DFT results

[GGA-PBE] La2TiBiO6 (P4/mmm), at 5 GPa: density of states at the Fermi level = 0.545 states/eV per atom
[GGA-PBE] HfNbN2 (hafnium niobium nitride) (P3m1, #156): density of states at the Fermi level = 0.740 states/eV per atom, average electron speed at the Fermi level = 2.633 10⁵ m/s
[optB88-vdW] vanadium nitride (VN) (P6_3mc, #186), +1.5% biaxial strain in the (0001) plane: density of states at the Fermi level = 0.555 states/eV per atom, average electron speed at the Fermi level = 2.248 10⁵ m/s, energy relative to the unstrained structure = 3.858 meV/atom, average in-plane stress (σ_xx + σ_yy)/2 (tensile > 0) = 3.929 GPa
[GGA-PBEsol] Nb3CrN4 (niobium chromium nitride) (Imm2, #44), -1.5% biaxial strain in the (010) plane: density of states at the Fermi level = 0.363 states/eV per atom, energy relative to the unstrained structure = 10.50 meV/atom, average in-plane stress (σ_xx + σ_yy)/2 (tensile > 0) = -11.46 GPa
[LDA] HfZrN (hafnium zirconium nitride) (Cmmm, #65), at 4 GPa: density of states at the Fermi level = 0.483 states/eV per atom
[LDA] SbGaSe2Te, 2D form, -0.5% biaxial strain in its plane: density of states at the Fermi level = 0.138 states/eV per atom, energy relative to the unstrained structure = 0.501 meV/atom, avg. in-plane σ_2D (tension > 0) = -0.536 N/m
[r2SCAN+rVV10] WNbS2Te2 (P3m1, #156): density of states at the Fermi level = 0.733 states/eV per atom
[GGA-PBE] ReSSe, 2D form: density of states at the Fermi level = 0.749 states/eV per atom
[LDA] ZrMoSe4 (zirconium molybdenum selenide) (P-6m2, #187), at 6 GPa: density of states at the Fermi level = 0.287 states/eV per atom
[r²SCAN] PtNi3Ge4 (platinum nickel germanide) (Pm, #6), +4.5% biaxial strain in the (001) plane: density of states at the Fermi level = 0.285 states/eV per atom
[GGA-PBEsol] zirconium nitride (ZrN) (Fm-3m, #225), at 9 GPa: density of states at the Fermi level = 0.323 states/eV per atom, average electron speed at the Fermi level = 10.48 10⁵ m/s, Voigt–Reuss–Hill shear modulus = 177.5 GPa, Hill Young's modulus E_H = 446.8 GPa, elastic constant C11 = 677.6 GPa, elastic constant C12 = 124.2 GPa; vs measured: ZrN (Fm-3m) at ambient pressure: shear modulus = 160 GPa, C11 = 471 GPa (295 K, neutron scattering); ZrN (fcc, Fm-3m) at ambient pressure: Young's modulus = 510 GPa; ZrN (rock salt, Fm-3m) at ambient pressure: C12 = 88 GPa
[r2SCAN+rVV10] CdGeSe2 (I4/mcm, #140): density of states at the Fermi level = 0.414 states/eV per atom